r²SCAN+rVV10 run on Ag3CuF6 [P-31c] finished: V/N = 14 Å3/atom
r²SCAN run on Nb7O11 [P-4m2, #115] finished: V/N = 12 Å3/atom
GGA-PBE run on Pb2ZrTiO6 [P4mm, #99] finished: V/N = 14 Å3/atom
r²SCAN+U run on Ba4Fe3TiO12 [Im-3, #204] finished: V/N = 13 Å3/atom
GGA-PBE run on Eu2AlTaO6 [Fm-3m] finished: V/N = 12 Å3/atom
GGA-PBE run on Pb5O2F6 [P1, #1] finished: V/N = 22 Å3/atom
r²SCAN+U run on NiFeReO6 [P-421m] finished: V/N = 11 Å3/atom
r²SCAN+U run on NiFe3F8 [P-3m1] finished: V/N = 12 Å3/atom
r²SCAN run on Na2NbO2 [P6_3/mmc, #194] finished: V/N = 14 Å3/atom
r²SCAN+rVV10 run on KCuSe [Cmcm, #63] finished: V/N = 27 Å3/atom [observed: KCuSe (P63/mmc): volume 24.06 Å³/atom (diffraction)]
r²SCAN+rVV10 run on AuAt2Cl [Cm, #8] finished: V/N = 35 Å3/atom
r²SCAN run on Mn2TlSbSe [I4mm, #107] finished: V/N = 27 Å3/atom
r²SCAN run on Os2HfGe [Fm-3m, #225], spin polarisation off finished: V/N = 15 Å3/atom
r²SCAN run on NpBC [Cmcm] finished: V/N = 13 Å3/atom
r²SCANh run on CoOF [Pmn2_1, #31] finished: V/N = 10 Å3/atom
r²SCAN run on SrCdBi2 [I4/mmm, #139] finished: V/N = 32 Å3/atom